At the r²SCAN level, Pb2GeSi5 [Cm] (-2% uniaxial strain along [010]) shows a longest Si–neighbour distance in the first coordination sphere of 2.613 Å and an average strain perpendicular to the loading direction of 0.470 %.

At the PBE level, ordered Sn0.2Ge0.4Si0.4 [R3m] shows a mean atomic volume of 24.7 Å3/atom.

At the PBEsol level, SbFeO2F2 [C2/c] (-1% biaxial strain in the (100) plane) (remark: doubtful) shows a hole conductivity effective mass (directional harmonic mean) of 1.017 m0.

According to r²SCAN, bismuth oxytelluride (Bi2O2Te) [I4/mmm] has a mean atomic volume of 20.4 Å3/atom.

At the PET-OMAD-S (machine-learned potential) level, PdPtSc2 [Fm-3m] shows a frequency of the lowest Γ-point optical mode (negative values denote imaginary frequencies) of 69.35 cm⁻¹.

According to PBE, Pb2TeS [P4/mmm] has a frequency of the lowest Γ-point optical mode (negative values denote imaginary frequencies) of -85.86 cm⁻¹.

At the PBEsol level, Co6Ge3Si3Ti [P3m1] shows a magnetization M of 0.00 μB per atom.

At the r²SCAN level, Ag3VO4 [C2/c] (-2.25% biaxial strain in the (001) plane) shows an effective mass of electrons of 1.43 m0.

According to HSE06@PBE, P-aurous bromide (-1% uniaxial strain along [100]) has a calculated Eg^dir of 2.398 eV.

According to SevenNet-0 (machine-learned potential), TiGeO4 [P-4m2] (at 8 GPa) has a mean atomic volume of 9.7 Å3/atom.

According to revPBE, CuPt-ordered InAlP2 [R3m] (remark: doubtful: it includes the strain energy of another functional's geometry) has an enthalpy of formation of -0.40 eV/atom.

In the lab, Cu2ZnSnSe4 (I-42m) shows a volume of 22.93 Å³/atom (diffraction). At the PBEsol level, kesterite copper zinc tin selenide shows a mean atomic volume of 22.6 Å3/atom.